DFT results

revPBE predicts that the (11-20) surface of wurtzite AlN in P63mc (6.2 Å film) has a computed energy gap of 2.90 eV. Measurements on bulk AlN (P63mc) find a band gap of 6.3 eV (direct).

PBEsol predicts that Li2PtSb in #216 has a computed energy gap of 0.00 eV.

r²SCAN predicts that Ba3SrAg8As8 in #139 has a computed energy gap of 0.00 eV.

revPBE gives SnGe3Se2S2 in Pm a computed energy gap of 0.77 eV.

HSE06 gives InGaAl2O6 in #146 a computed energy gap of 4.96 eV.

HSE06@PBE predicts that a two-dimensional structure of HfSSe in #12 (3 layers) has a computed energy gap of 1.26 eV.

WC predicts that a two-dimensional structure of MnPtSe2S2 has a computed energy gap of 0.39 eV.

HSE06@PBE predicts that a (100)-oriented GaAl2P3 surface in #44 (5.8 Å film) has a computed energy gap of 1.07 eV.

HSE06@PBE gives the (11-20) surface of Ga2PAs in P3m1 (5.9 Å film) a computed energy gap of 1.52 eV. In the lab, bulk GaP0.5As0.5 (alloy, F-43m) shows a band gap of 2.05 eV.

PBE0@PBE gives a sheet of SnGeBi4Te8 in C2/m (2 layers) a computed energy gap of 1.41 eV.

HSE06@PBE predicts that ZnGeN2 in #14 has a computed energy gap of 2.76 eV. When ZnGeN2 (Pna21) is measured, the band gap is 3.2 eV (powder, diffuse reflectance at room temperature).

PBEsol predicts that the (110) surface of Cu in Fm-3m (3.8 Å film) has a computed energy gap of 0.00 eV. In the lab, bulk Cu (Fm-3m) shows a band gap of 0 eV (a metal, no gap).

r2SCAN+D3(BJ) predicts that a two-dimensional structure of In2Te5 has a computed energy gap of 1.34 eV.

PBEsol predicts that a (100)-oriented film of ThNi (about 14 Å thick) has a computed energy gap of 0.00 eV.

r2SCAN+rVV10 gives a two-dimensional structure of SnGeS2 in #26 (1 layer) a computed energy gap of 1.76 eV.

SCAN predicts that Al3GaAs2Sb2 in #6 has a computed energy gap of 0.28 eV.

r2SCAN+D3(BJ) predicts that a two-dimensional structure of HfZrSn2S8 in #6 (2 layers) has a computed energy gap of 1.61 eV.

PBEsol+U gives CaCrO4 in I41/amd a computed energy gap of 2.37 eV.

LDA predicts that HfCl4 in P2/c has a computed energy gap of 3.61 eV.

optB88-vdW gives a (010)-oriented HfMoAs4 surface in #8 (10.1 Å film) a computed energy gap of 0.00 eV.

PBEsol0 predicts that HfTiO4 in P2/c has a computed energy gap of 5.56 eV. As measured, HfTiO4 (orthorhombic, Pbcn) has an optical gap of 3.42 eV (nanostructure, nanocrystalline sputtered film, allowed indirect transition, optical transmission).

HSE06 gives ZnHgS2 in #115 a computed energy gap of 1.62 eV.

PBE gives MgZn3Ge4Te12 in #6 a computed energy gap of 0.00 eV.

optB86b-vdW predicts that a (100)-oriented film of TaGa2Al (about 8 Å thick, with In for the outermost Al) has a computed energy gap of 0.00 eV.

LDA gives a (010)-oriented GeSc2SeTe3 surface in #44 (5.7 Å film) a computed energy gap of 0.34 eV.

HSE06@PBE gives the (11-20) surface of GaAl2Sb3 in P3m1 (4.4 Å film) a computed energy gap of 1.88 eV.

PBE0@PBE predicts that a two-dimensional structure of In2SeS in #8 (2 layers) has a computed energy gap of 2.46 eV.

HSE06@PBE predicts that a (10-10)-oriented 4H-SiC surface in #186 (8.0 Å film, hydrogen-capped) has a computed energy gap of 3.77 eV. Experimentally, bulk SiC (4H, P63mc) has a band gap of 3.23 eV (300 K).

HSE06 predicts that GeTiO3 in #99 (remark: doubtful: the step to a band edge, which was taken from another method's bands, may not hold here) has a computed energy gap of 3.09 eV.

r2SCAN+SOC predicts that NbW in Cmmm has a computed energy gap of 0.00 eV.

HSE06@PBE gives B2 CsCl a computed energy gap of 6.65 eV. In the lab, CsCl (Pm-3m) shows a band gap of 8.2 eV.

LDA predicts that AlOCl in #59 has a computed energy gap of 5.63 eV.